Computed values

PET-MAD-S 1.6+D3(BJ) (machine-learned potential) run on NaZnAs (P4/nmm), -1.5% biaxial strain in the (001) plane finished: cell volume per atom = 19.0 Å^3/atom
PBE run on cubic ZrLi (No. 221) finished: cell volume per atom = 19.0 Å^3/atom
PBEsol run on cubic La4P3Te (No. 221) finished: cell volume per atom = 28.2 Å^3/atom
PBEsol run on hexagonal KAuTe (No. 194) finished: cell volume per atom = 30.7 Å^3/atom [measured: volume 30.36 Å³/atom (diffraction)]
LDA run on tetragonal PbTiO3 (No. 99), at 15 GPa finished: cell volume per atom = 11.1 Å^3/atom [measured: PbTiO3 (P4mm) at ambient pressure: volume 12.67 Å³/atom (158 K, diffraction)]
PET-OMat-S (machine-learned potential) run on Ti2InC MAX phase finished: cell volume per atom = 15.2 Å^3/atom
PBE+D3 run on antifluorite Na2S (Fm-3m) finished: cell volume per atom = 22.4 Å^3/atom [measured: volume 23.39 Å³/atom (diffraction)]
PET-OMAD-S (machine-learned potential) run on LuPd3 (Pm-3m) finished: cell volume per atom = 16.3 Å^3/atom [measured: volume 16.43 Å³/atom (diffraction)]
bond-order (force field) run on sphalerite-type CdSe finished: cell volume per atom = 27.6 Å^3/atom [measured: CdSe (P63mc): volume 28.05 Å³/atom (diffraction)]
optB88-vdW run on cubic LiPdAl2 (No. 225) finished: cell volume per atom = 14.6 Å^3/atom [measured: volume 13.81 Å³/atom (diffraction)]
RPBE run on tetragonal InAl2P2Sb (No. 119) finished: cell volume per atom = 26.1 Å^3/atom
PBE run on BaHgO2 (R-3m) finished: cell volume per atom = 25.4 Å^3/atom [measured: BaHgO2 (P6322): volume 20.59 Å³/atom (diffraction)]
MACE-MPA-0+D3(BJ) (machine-learned potential) run on trigonal GaBNP (No. 156), +3.6% biaxial strain in the (0001) plane finished: cell volume per atom = 12.4 Å^3/atom
BLYP run on rhombohedral MgCN2 (No. 166), +2.4% biaxial strain in the (0001) plane finished: cell volume per atom = 11.9 Å^3/atom
GFN1-xTB (tight binding) run on SnSi3 (P3m1), +2% biaxial strain in the (0001) plane finished: cell volume per atom = 24.8 Å^3/atom
PBE run on tetragonal RuCoGa2 (No. 123) finished: cell volume per atom = 13.0 Å^3/atom